At the HSE06 level, a TaRh2(001) slab in Cmcm, no. 63 (5.8 Å thick film) shows a theoretical E_g of 0.0 eV.

According to LDA, K2O6IBr in R3m has a theoretical E_g of 3.0 eV.

According to PBEsol, a Rb2CdZn2S4(010) slab in C2/m, no. 12 (7.7 Å thick film) has a theoretical E_g of 1.6 eV.

At the HISS level, CoAg3Zn4 in P4/mmm shows a theoretical E_g of 0.0 eV.

According to HSE06+D3(BJ), a sheet of WMoS4 in Cmm2, no. 35 (layer count 4) has a theoretical E_g of 1.6 eV. In experiments on WMoS4 (alloy, P63/mmc), the optical gap is 1.87 eV (1 layer, reflectance contrast at room temperature).

At the HSE06 level, a Hf3MoRu2(110) slab in P4/mmm, no. 123 (6.8 Å thick film) shows a theoretical E_g of 0.0 eV.

At the r2SCAN level, RuRh2Co2Al5 in P2/m shows a theoretical E_g of 0.0 eV.

According to HSE06, a CsInBr3(110) slab in Fm-3m, no. 225 (16.1 Å thick film) has a theoretical E_g of 1.9 eV.

According to HSE06, the (100) surface of Pd2Ni in I4/mmm (6.8 Å film) has a theoretical E_g of 0.0 eV.

According to HSE06, TaNb2Ru3GeSi2 in Amm2, no. 38 has a theoretical E_g of 0.0 eV.

At the HSE06 level, the (11-20) surface of Li2MgZnN2 in R3m (6.9 Å film) shows a theoretical E_g of 1.7 eV.

According to r2SCAN, a Zr2PdAl(110) slab in P4/mmm, no. 123 (4.2 Å thick film) has a theoretical E_g of 0.0 eV.

According to HSE12s, Na3LaCl6 in R-3, no. 148 has a theoretical E_g of 6.8 eV.

According to WC, a Zr2AuAg(110) slab in P4/mmm, no. 123 (8.6 Å thick film) has a theoretical E_g of 0.0 eV.

At the PBEsol level, a CuIrS2(100) slab in C2/m, no. 12 (11.7 Å thick film) shows a theoretical E_g of 0.6 eV.

According to HSE06, the (11-20) surface of Mo2C in R-3m (7.4 Å film) has a theoretical E_g of 0.0 eV. In the lab, bulk Mo2C (hexagonal, L'3 type, P63/mmc) shows a band gap of 0 eV (a metal, no gap).